When In7P4As3 (R3m) (R3m order with 29% unlike pairs) is calculated with MS0, the calculated band gap Eg is 0.38 eV. We ran LMBJ on Sr2ZnO3 (P-3m1) (remark: doubtful) and found that its mh* (harmonic average over directions) is 1.361 mₑ. We ran LAK on V4SnC2Se (P-6m2) and found that its calculated band gap Eg is 0.00 eV. We ran PET-OMAD-S (machine-learned potential) on PdPtAuZn (I4/mmm) and found that its volume is 14.8 Å^3/atom. We ran TM on BaY2Se3 (P-3m1) (P3m1 ordering, 17% unlike pairs) (remark: doubtful: it includes the strain energy of another functional's geometry) and found that its ΔHf is -1.94 eV per atom. When Ti2PdNi3Al2 (P3m1) (ε_[1-100] = +1%, uniaxial) is calculated with DFT (r2SCAN), the lattice parameter along the a axis is 4.067 Å, the c-axis length is 7.766 Å, the density is 6.494 g/cm3, the nearest-neighbor distance averaged over all atoms is 2.441 Å, the shortest Pd–neighbor distance in the first coordination shell is 2.496 Å and the longest Pd–neighbour distance in the first coordination sphere is 2.760 Å. When FeCoSe (P-3m1) is calculated with SOGGA, the magnetization M is 1.30 Bohr magnetons per atom. As measured, AmP (Fm-3m) has a volume of 23.29 Å³/atom (diffraction). When AmP (R-3m) is calculated with DFT-PBEsol (remark: not the ground state), the volume is 22.2 Å^3/atom. We ran DFT (r2SCAN) on Nb6FeRu (Pm-3) and found that its N(E) within ~0.2 eV of EF is 0.703 states/eV per atom, its Hill-averaged shear modulus GH is 75.05 GPa, its Hill-averaged Young's modulus is 201.4 GPa, its elastic stiffness c11 is 378.1 GPa, its elastic stiffness c12 is 129.8 GPa and its elastic stiffness c44 is 52.93 GPa. When Fe3Pd2Ni (Imma) is calculated with DFT (r2SCAN), the magnetization M is 1.75 Bohr magnetons per atom. When a sheet of Nb2S2SeTe is calculated with WC+SOC (remark: doubtful), the work function is 5.72 eV. When Nb2RuAl3 (P63/mmc) is calculated with DFT-PBEsol, the compression modulus is 178 GPa. When Sc3In2N5 (Immm) is calculated with DFT-PBEsol, the calculated Eg^dir is 1.016 eV. When MnB (I41/amd) is calculated with PBEsol+DMFT, the maximum PM-phase persistent d-shell moment is 1.318 μ_B, the largest instantaneous d-electron local moment is 2.271 μ_B and the effective mass enhancement is 3.154. We ran DFT (LDA) on Mo4Co4SiGe3 (P-43m) and found that its magnetization M is 0.24 Bohr magnetons per atom. We ran rVV10 on Te4As3PO2 (Cm) and found that its density is 5.049 g/cm3, its nearest-neighbor distance averaged over all atoms is 2.311 Å, its lattice parameter along the a axis is 20.20 Å, its unit cell dimension b is 3.873 Å, its c-axis length is 6.953 Å and its conventional unit-cell parameter β is 105.2 degrees. When Li2MgCl4 (Cmmm) is calculated with PET-OMat-S (machine-learned potential), the ΔHf is -2.00 eV per atom. We ran DFT (LDA) on AlGaSe2 (Cm) and found that its mh* (harmonic average over directions) is 0.371 mₑ. We ran TASK on Ag4SiGeS6 (P1) (remark: doubtful) and found that its mh* (harmonic average over directions) is 1.493 mₑ. When HfOS (P213) (ε_[001] = -1.5%, uniaxial) is calculated with DFT-PBEsol, the volume is 14.9 Å^3/atom. We ran hybrid DFT (HSE06) on Hf7AlN2 (Fm-3m) and found that its calculated band gap Eg is 0.00 eV. When LiYO2 (P4/nmm) is calculated with DFT (LDA), the mh* (harmonic average over directions) is 1.784 mₑ. We ran SevenNet-l3i5 (machine-learned potential) on TiWO5 (Amm2) (-2% biaxial strain parallel to (010)) and found that its volume is 13.0 Å^3/atom. When NpSi3 (P4/mmm) is calculated with DFT (LDA), the volume is 15.2 Å^3/atom. We ran hybrid DFT (HSE06) on Y4InGaN2 (P-6m2) and found that its volume is 20.4 Å^3/atom. When CoNi3Al2 (Pmmm) (spins up-up-down) is calculated with MS0, the largest on-site spin moment is 1.788 μ_B. When Sc2TaFe2 (Cmmm) is calculated with DFT (r2SCAN), the lattice parameter along the a axis is 3.012 Å, the unit cell dimension b is 19.09 Å, the c-axis length is 2.990 Å, the density is 7.393 g/cm3 and the nearest-neighbor distance averaged over all atoms is 2.630 Å. We ran DFT (r2SCAN) on Na2CeN2 (P-3m1) and found that its volume is 15.1 Å^3/atom. When epsilon-Pu (Im-3m) is calculated with DFT-PBEsol (remark: not the ground state), the magnetization M is 5.78 Bohr magnetons per atom. We ran vdW-DF3-opt2 on Ni5GeSi (P4/mmm) (+2% biaxial strain parallel to (110)) and found that its N(E) within ~0.2 eV of EF is 0.267 states/eV per atom. When ReMo3SSe7 (P3m1) is calculated with rVV10, the N(E) within ~0.4 eV of EF is 0.349 states/eV per atom, the spin polarisation in the vicinity of the Fermi level is 12.64 % and the largest on-site spin moment is 0.353 μ_B. When MnFe3 (Pmma) is calculated with PET-OMat-S (machine-learned potential), the volume is 11.2 Å^3/atom.